Simulation summary

- Fe8Mo3Sc [P3m1], neutral V(Mo) center (next to 12 Fe, 3 Mo and 1 Sc), 36-atom cell: r2SCAN+rVV10 (remark: doubtful) electronic density of states near the Fermi level (within about 0.4 eV) 0.828 states/eV per atom, near-EF spin polarization 13.46 %, total magnetic moment per cell 53.26 Bohr magnetons, maximum site-projected spin moment 2.665 Bohr magnetons
- Nb2PdSi2 [P4/mbm], (100) facet, 12.8 Å film: r2SCAN+SOC workfunction 3.76 eV
- BrCl6CuK2 [I4/mmm]: HSE06 E_f -0.97 eV per atom
- V5Al2 [C2/m], (100) surface, 13.7 Å film: OFR2 electronic density of states near the Fermi level (within about 0.2 eV) 1.020 states/eV per atom
- F6MnTi [Fm-3m], (001) facet, 7.9 Å film: HISS calculated VBM–CBM gap 5.22 eV
- HfMoSb4 [Cm], Bi(Sb) center (next to 3 Hf and 2 Mo), 1 in 32: r2SCAN ΔE_sub 0.58 eV
- DyNbO4 [C2/c]: HSE06 calculated VBM–CBM gap 5.07 eV; vs lab value: band gap = 4.93 eV (monoclinic fergusonite, powder, UV-vis diffuse reflectance)
- TaNbCr2Mo8 [C2/m]: HSE06 polycrystalline longitudinal elastic wave velocity vl 6.347 km s⁻¹, polycrystalline transverse sound velocity 3.358 km s⁻¹, θD^el 451.9 K
- Hg6Mg2SSeTe6 [Pm]: r2SCAN volume 32.7 Å3/atom
- At4Au2Zn [I-42m], (101) facet, 11.4 Å film: HSEsol calculated VBM–CBM gap 1.82 eV
- Au5Ba4Sr [P4/mmm], (110) facet, 8.3 Å film: PBEsol surface energy per unit area 0.54 J/m²
- Al6Cu2Ru [P-3m1], Ag(Cu) center, 1 in 8: r2SCAN electronic density of states near the Fermi level (within about 0.4 eV) 0.362 states/eV per atom
- ScZr5N6 [C2/m], (010) surface, 4.8 Å film: PBEsol electronic density of states near the Fermi level (within about 0.2 eV) 0.604 states/eV per atom
- As2Te3, neutral As(Te) center (6-fold site) in a sheet, 35-atom cell: HSE06 calculated largest Eg near the Fermi energy 0.992 eV, calculated HOMO-LUMO gap 0.000 eV
- Br2NbO [P-1], 2D sheet, 2 layers: TM electron affinity 4.82 eV
- CuHfNS [R-3m], (11-20) facet, 7.2 Å film: r2SCAN+D3(BJ)-ATM electron affinity 4.14 eV
- AgAlTe2 [Pmn2_1]: PBEsol electronic density of states near the Fermi level (within about 0.2 eV) 0.030 states/eV per atom
- B2Ga2Mo3 [Immm]: HSE06 (remark: doubtful: it includes the strain energy of another functional's geometry) mixing enthalpy with respect to Immm Mo3B4 and Immm Mo3Ga4 325.7 meV/atom
- Ge2SiTi6 [P31m], Sb(Si) center, 1 in 6: LDA electronic density of states near the Fermi level (within about 0.4 eV) 0.747 states/eV per atom
- In6Ni3Pd [P3m1], (11-20) facet, 4.4 Å film: HSE06 (remark: doubtful) electronic density of states near the Fermi level (within about 0.2 eV) 0.368 states/eV per atom
- AsYZr, thin (100)-oriented layer, about 8 Å thick (on the ordered crystal's own axes): PBEsol+U electronic density of states near the Fermi level (within about 0.2 eV) 1.212 states/eV per atom
- BMoTa, thin (001)-oriented layer, about 8 Å thick (on the ordered crystal's own axes), with Ni for the outermost Mo: HSE06 workfunction 4.55 eV
- CeI4Sr [C2/c]: HISS maximum site-projected spin moment 1.133 Bohr magnetons
- Nb2Ni7 [C2/m], (001) surface, 11.7 Å film: PBEsol surface energy per unit area 2.67 J/m²